crystal, symmetry, case, experimental value, method, remark, result
tetragonal Al2Fe5Cr, "I4/mmm, tetragonal", -, -, rVV10, -, magnetic moment 0.5 μB per atom
monoclinic V2FeS6, "C2/m, monoclinic", "+2% [010] uniaxial strain, lateral dimensions fixed", -, r2SCAN+D3(BJ), -, "density of states within about 0.2 eV of the Fermi level 0.320 states/eV per atom; energy relative to the unstrained cell 1.959 meV/atom; uniaxial stress, positive in tension 2.183 GPa"
tetragonal In2Ca3O6, "I4/mmm, tetragonal", -, -, LAK, -, volume 15 Å³ per atom
trigonal calcium astatide (CaAt2), "P-3m1, trigonal", "+3% biaxial strain in (0001), no Poisson relaxation", -, CAM-B3LYP, -, computed smallest direct gap 6.392 eV
C2As2F12N2Te4, P21/c, at 3 GPa, -, rVV10, -, volume 16 Å³ per atom
monoclinic Ru6W, "C2/m, monoclinic", fixed WMo6 cell, -, WC, -, density of states within about 0.2 eV of the Fermi level 1.144 states/eV per atom
orthorhombic ZnBa2O3, "Immm, orthorhombic", +1% [100] uniaxial strain, unstrained ZnBa2O3 (C2/c): volume = 17.36 Å³/atom (diffraction), HSE06, -, volume 18 Å³ per atom
hexagonal La2RbCsO4, "P-6m2, hexagonal", -, -, r2SCAN, -, bulk modulus 71 GPa
α-cristobalite SiO2, P41212, -, "volume = 14.11 Å³/atom (10 K, diffraction)", PBEsol, -, volume 15 Å³ per atom
HfRh5, Cmmm, +1% biaxial strain in the (001) plane, -, HSE12s, -, volume 15 Å³ per atom
C12H24N2S2, P-1, at 3 GPa, -, r2SCAN+rVV10, -, hole mass (harmonic mean over directions) 5.190 m_e
rhombohedral Mo2ZrHfN4, "R3m, rhombohedral", -, -, PET-OMat-S (machine-learned potential), without LO-TO splitting, highest zone-center phonon 581 cm⁻¹
chalcopyrite silver aluminum selenide, -, -0.5% [001] uniaxial strain, "unstrained AgAlSe2 (chalcopyrite, I-42d): refractive index = 2.47", PBEsol, -, onset of strong absorption (10 per μm) 2.668 eV; reflectance at 589 nm 26.23 %; refractive index at 589 nm 3.082; extinction coefficient at 589 nm 0.218; refractive index at 193 nm 2.017; extinction coefficient at 193 nm 2.061
Si7C6Ge, R3m, -, -, r2SCAN+rVV10, -, volume 12 Å³ per atom
Ni3Cu2Zn3, Immm, +3% biaxial strain in the (001) plane, -, r2SCAN, -, "density of states within about 0.2 eV of the Fermi level 0.380 states/eV per atom; energy relative to the unstrained cell 20.01 meV/atom; mean in-plane stress, positive in tension 8.542 GPa"
tetragonal sodium hexafluoroaluminate (Na3AlF6), "I4/mmm, tetragonal", -, -, PBEsol, doubtful, hole mass (harmonic mean over directions) 5.436 m_e
monoclinic TaVS4, "P2/c, monoclinic", -, -, r2SCAN, "doubtful: the cells may be in different spin or electronic states, so their differences needn't come from the stated change", density of states within about 0.4 eV of the Fermi level 0.626 states/eV per atom
Ba2AgGa2O6, C2/m, -, -, PBEsol, -, volume 18 Å³ per atom
hexagonal Co6ZrSi6, "P6/mmm, hexagonal", [1-100]–[0001] shear strain: +3.38%, -, WC, -, density of states within about 0.4 eV of the Fermi level 0.637 states/eV per atom
tetragonal NbTl2CsSe4, "I-42m, tetragonal", fixed CsTl2NbS4 cell, -, r2SCANh, -, computed smallest direct gap 2.780 eV
rhombohedral ZnCd3S2Te2, "R3m, rhombohedral", (0001) plane strained biaxially by -0.5%, -, HSE06, -, lattice constant a 4.302 Å; lattice constant c 42.61 Å; density 5.265 g/cm³; mean distance to the nearest neighbour 2.545 Å; shortest distance from Cd to its first shell of neighbours 2.531 Å; longest distance from Cd to its first shell of neighbours 2.833 Å
tetragonal CoFeMn2N4, "I-4, tetragonal", -, -, WC, -, density of states within about 0.2 eV of the Fermi level 0.885 states/eV per atom
tetragonal NiTaTiGe5, "P4/mmm, tetragonal", -, -, PBEsol, -, density of states within about 0.2 eV of the Fermi level 0.566 states/eV per atom
monoclinic Ti3HfO8, "C2/m, monoclinic", -, -, AM05, doubtful: it includes the strain energy of another functional's geometry, formation energy -3.3 eV per atom
monoclinic C6H4Br2O2Se, "Pc, monoclinic", at 1 GPa, -, LDA, doubtful, hole mass (harmonic mean over directions) 4.126 m_e
trigonal Ag2CaSe2, "P-3m1, trigonal", -, -, r2SCAN, -, formation energy -1.0 eV per atom
tetragonal copper(I) tetrabromoaluminate (CuAlBr4), "I-4, tetragonal", -, -, HSE06, -, formation energy -1.1 eV per atom
MgScTi4Ni6, I4/mmm, "-2.4% uniaxial strain along [110], other dimensions held", -, MACE-MPA-0 (machine-learned potential), -, "energy relative to the unstrained cell 3.909 meV/atom; uniaxial stress, positive in tension -3.701 GPa"
α-arsenic, -, at 0.5 GPa, -, HSE06+D3(BJ), -, density of states within about 0.2 eV of the Fermi level 0.037 states/eV per atom
trigonal BAl2P2As, "P3m1, trigonal", -, -, TPSS, doubtful, electron effective mass 0.17 electron masses
CoCuAl, I4mm, -, -, PBEsol, -, volume 12 Å³ per atom
orthorhombic Al2In2PAs3, "Cmm2, orthorhombic", -, -, MACE-MPA-0 (machine-learned potential), -, volume 26 Å³ per atom